DFT results

Compound & Symmetry & System & Method & Remark & Result & experiment \\
\hline
Al$_{4}$CuNi$_{3}$ & Pmmm & - & r2SCAN & - & volume per atom 12.0 Å³/atom & - \\
HfZrPt2AlBi & I-4, No. 82 & under uniaxial strain of +1% in the [001] direction & r2SCAN & - & average transverse strain -0.317 % & - \\
C$_{10}$H$_{8}$N$_{2}$O$_{2}$Te & P$\bar{1}$ & - & mBEEF & doubtful & reciprocal of the direction-averaged inverse hole effective mass 1.986 m0 & - \\
Ni$_{3}$Rh$_{3}$Mo$_{4}$ & P3m1 & - & MACE-MPA-0 (machine-learned potential) & without LO-TO splitting & ω$_{max}$(Γ) 241 cm⁻¹ & - \\
GaTi$_{3}$N$_{2}$ & P6$_{3}$/mmc & - & MACE-MPA-0 (machine-learned potential) & - & Voigt–Reuss–Hill shear modulus 117.9 GPa; E$_{Hill}$ 290.6 GPa; C$_{11}$ 325.4 GPa; C$_{12}$ 82.13 GPa; C$_{13}$ 121.2 GPa; C$_{33}$ 331.2 GPa & - \\
C$_{6}$H$_{6}$BFO$_{2}$ & P2$_{1}$/c & under biaxial strain of +2% in the (010) plane, other dimensions fixed & HSE06+D3 & - & electron effective mass m* 2.92 m0 & - \\
Cu$_{3}$N & Pm$\bar{3}$m & under biaxial strain of +1.6% in the (110) plane, other dimensions fixed & LC-ωPBE & - & calculated direct band gap 5.893 eV & Cu3N (cubic anti-ReO3, Pm-3m): smallest direct gap = 1.68 eV (film, 300 K, FTIR transmission and reflection) \\
CuPt$_{6}$Cr & Fm$\bar{3}$m & external pressure of 2 GPa & PBEsol+DMFT & - & largest long-lived d-shell local moment in the paramagnetic state 3.395 μB; largest instantaneous d-shell moment m$_{inst}$ 3.667 μB & - \\
Al$_{2}$GaIn$_{2}$P$_{5}$ & I$\bar{4}$m2 & - & r2SCAN+SOC & - & volume per atom 22.4 Å³/atom & - \\
NiPt$_{2}$La & P4/mmm & - & PBEsol & - & θ$_{D}$^el 261.8 K & - \\
SnIn$_{3}$Co$_{2}$Cu$_{2}$ & Pmm2 & - & r2SCAN & - & heat of formation 0.12 eV per atom & - \\
Cu2ZnSiSe4 & Pmn21 & - & PBEsol & - & volume per atom 20.8 Å³/atom & - \\